DFT results

[DFT (PBEsol)] rhombohedral CdTi2C (R3m): density of states within about 0.2 eV of the Fermi level = 0.620 states/eV per atom, mean Fermi velocity = 2.971 10⁵ m/s, shear modulus (Hill average) = 50.37 GPa, Young's modulus (Hill average) = 133.2 GPa, elastic constant C11 = 256.2 GPa, elastic constant C12 = 91.31 GPa
[r2SCAN+rVV10] cubic HfTiMoPd (F-43m): density of states within about 0.2 eV of the Fermi level = 0.399 states/eV per atom, mean Fermi velocity = 4.024 10⁵ m/s
[DFT (PBEsol)] tetragonal Sc2Au2CuZnAl2 (P-4m2): density of states within about 0.2 eV of the Fermi level = 0.238 states/eV per atom, shear modulus (Hill average) = 35.39 GPa, Young's modulus (Hill average) = 96.67 GPa, elastic constant C11 = 188.0 GPa, elastic constant C12 = 60.16 GPa, elastic constant C13 = 112.0 GPa
[r2SCAN meta-GGA] trigonal GaAl3N3As (P3m1): density of states within about 0.2 eV of the Fermi level = 0.069 states/eV per atom
[PBEsol+SOC] L12 Mn3Ge (Pm-3m), -1% biaxial strain in the (001) plane: density of states within about 0.2 eV of the Fermi level = 1.211 states/eV per atom, largest spin moment on one atom = 2.323 μB, largest orbital moment on one atom, in size = 0.018 μB [measured: unstrained Mn3Ge (Pm-3m): ordered moment = 0.87 μB (powder, for Mn, saturation magnetisation per Mn)]
[r2SCAN meta-GGA] rhombohedral GaAlO2 (R-3m), -1.2% [1-100] uniaxial strain: density of states within about 0.2 eV of the Fermi level = 0.007 states/eV per atom, energy relative to the unstrained cell = 1.587 meV/atom, uniaxial stress, positive in tension = -4.145 GPa
[r2SCAN meta-GGA] cubic WRh7 (Fm-3m): density of states within about 0.2 eV of the Fermi level = 0.885 states/eV per atom
[DFT-LDA] orthorhombic CoPtB2 (Amm2): density of states within about 0.2 eV of the Fermi level = 0.430 states/eV per atom, mean Fermi velocity = 3.942 10⁵ m/s